DFT results

Within PET-OMAD-S (machine-learned potential), AgInS2 (silver indium sulfide) (R-3m, no. 166) is found to have an average volume per atom of 19.1 Å³/atom. In the lab, it shows a volume of 19.76 Å³/atom (diffraction).
Sr4Ag (Pm-3m) was studied in DFT (PBEsol), where its average volume per atom equals 46.9 Å³/atom.
C49 TiSi2 (Cmcm) (-1% biaxial strain in the (100) plane) was studied in r2SCAN meta-GGA, where its average volume per atom equals 14.0 Å³/atom. In experiments on unstrained TiSi2 (Fddd), the volume is 14.14 Å³/atom (diffraction).
the W-Rh-Al compound WRh2Al (I4/mmm, no. 139) was studied in MACE-MPA-0 (machine-learned potential), where its average volume per atom equals 14.3 Å³/atom.
Ag2HgSiTe4 (I-42m, no. 121) was studied in PET-OMat-S (machine-learned potential), where its average volume per atom equals 32.5 Å³/atom.
Within DFT (PBEsol), the Ti-Nb-Ni-Ru compound TiNb2Ni2Ru (I4/mmm, no. 139) is found to have an average volume per atom of 14.0 Å³/atom.
HfZr2RuN4 (P-6m2) was studied in DFT (PBEsol), where its average volume per atom equals 11.2 Å³/atom.
alpha-Cr2Zr was studied in PET-OMAD-S (machine-learned potential), where its average volume per atom equals 14.6 Å³/atom. Experimentally, Cr2Zr (Fd-3m) has a volume of 15.65 Å³/atom (diffraction).
Within r²SCAN+rVV10, MgZn5 (P-6m2) is found to have an average volume per atom of 15.2 Å³/atom.
Within PET-OMat-S (machine-learned potential), CdGeN2 (I-42d) (-0.8% biaxial strain in the (001) plane) is found to have an average volume per atom of 13.5 Å³/atom.
In2Ir3MgRu3Sn3 (Imm2, no. 44) was studied in HSE06 hybrid DFT, where its average volume per atom equals 16.1 Å³/atom.
Within HSE06 hybrid DFT, GaVO4 (gallium vanadium oxide) (Fd-3m, no. 227) is found to have an average volume per atom of 11.4 Å³/atom.
BiTe (bismuth telluride) (Fm-3m, no. 225) was studied in DFT-LDA, where its average volume per atom equals 31.9 Å³/atom. Experiment gives BiTe (Fm-3m) a volume of 33.85 Å³/atom (diffraction).
Mo3N (P-6m2) was studied in rMS-RPBEl, where its average volume per atom equals 13.0 Å³/atom.
Within DFT (PBEsol), TiTaCu2 (P2/m) is found to have an average volume per atom of 14.4 Å³/atom.
BaZnAgGe2 (barium zinc silver germanide) (I-4m2, no. 119) was studied in r²SCAN+D3(BJ), where its average volume per atom equals 21.9 Å³/atom.
Cu2HgBr2I2 (P1) was studied in GFN1-xTB (tight binding), where its average volume per atom equals 31.5 Å³/atom.
Within r2SCAN meta-GGA, the Zr-Ru-Al compound Zr5RuAl4 (P4/mmm, no. 123) is found to have an average volume per atom of 19.0 Å³/atom.
the Lu-Zr-Ti-Co compound LuZrTi4Co6 (I4/mmm, no. 139) was studied in r2SCAN meta-GGA, where its average volume per atom equals 14.5 Å³/atom.
Within DFT-LDA, Sn2PtS3Se3 (Cm) (+2% biaxial strain in the (001) plane) (remark: doubtful: it relaxed to a cell whose proportions differ from the given one's by over 8%) is found to have an average volume per atom of 21.3 Å³/atom.
Within vdW-DF3-opt1, the Ba-Cu-Au compound Ba2CuAu (P6_3/mmc, no. 194) (+1.5% uniaxial strain parallel to [1-100]) is found to have an average volume per atom of 36.0 Å³/atom.
Within r2SCAN meta-GGA, LaAu4Ag2 (I4/mmm) is found to have an average volume per atom of 20.2 Å³/atom.
Within WC, CMo2Si (Pmm2, no. 25) is found to have an average volume per atom of 12.7 Å³/atom.
H2La2SeTe (P-6m2, no. 187) was studied in DFT (PBEsol), where its average volume per atom equals 20.5 Å³/atom.